Simulation summary

monoclinic Tb5AsSe5 (C2/m, No. 12)
functional: r2SCAN meta-GGA
atomic volume: 26.2 A^3/atom

monoclinic Sc3BiS6 (P21/m, No. 11)
functional: r2SCAN+rVV10
atomic volume: 20.8 A^3/atom

tetragonal AgLaOTe (P4/nmm, No. 129)
functional: HSE06 hybrid DFT
atomic volume: 22.3 A^3/atom

ZrSn2O6 (P-31m)
functional: r2SCAN+rVV10
atomic volume: 12.1 A^3/atom

SrYCu10 (Pmmm)
functional: r2SCAN meta-GGA
atomic volume: 15.1 A^3/atom

hexagonal SnNi (P6/mmm, No. 191)
functional: r2SCAN meta-GGA
atomic volume: 17.1 A^3/atom
measured: SnNi (P63/mmc): volume 18.18 Å³/atom (diffraction)

beta-cadmium diphosphide
functional: r2SCAN meta-GGA
atomic volume: 23.4 A^3/atom
measured: volume 23.04 Å³/atom (diffraction)

HfTiO4 (P2/c), no spin
functional: r2SCAN meta-GGA
atomic volume: 11.1 A^3/atom

MgPt3O6 (Cmmm)
functional: r2SCAN+U
atomic volume: 11.2 A^3/atom

YSb3Te6 (R3m)
functional: r2SCAN+rVV10
atomic volume: 33.1 A^3/atom

orthorhombic Ti2ZrN4 (Pnma, No. 62)
functional: HSE06 hybrid DFT
atomic volume: 10.7 A^3/atom

tetragonal VBO4 (I-4, No. 82)
functional: r2SCAN+rVV10
atomic volume: 13.3 A^3/atom